Calculated properties

We ran a learned potential, at 300 K with vibrations, on a structure that the potential relaxed and DFT didn't on Ti7TaC8 in Fm-3m and found that its mean atomic volume at T = 300 K from a machine-learned force field with lattice vibrations is 10.24 Å3/atom.

When MnCd15Sn16As24P8 in P1 is calculated with a learned potential, at 300 K with vibrations, on a structure that the potential relaxed and DFT didn't, the mean atomic volume at T = 300 K from a machine-learned force field with lattice vibrations is 26.90 Å3/atom.

When FeB-type hafnium monosilicide is calculated with a learned potential, at 300 K with vibrations, on a structure that the potential relaxed and DFT didn't, the mean atomic volume at T = 300 K from a machine-learned force field with lattice vibrations is 17.07 Å3/atom. Experimentally, HfSi (Pnma) has a volume of 16.97 Å³/atom (diffraction).

We ran a learned potential, at 300 K with vibrations, on a structure that the potential relaxed and DFT didn't on CrB-type YSi in Cmcm and found that its mean atomic volume at T = 300 K from a machine-learned force field with lattice vibrations is 21.47 Å3/atom.

When Zr2TaB6 in P6/mmm is calculated with a learned potential, at 300 K with vibrations, on a structure that the potential relaxed and DFT didn't, the mean atomic volume at T = 300 K from a machine-learned force field with lattice vibrations is 9.83 Å3/atom.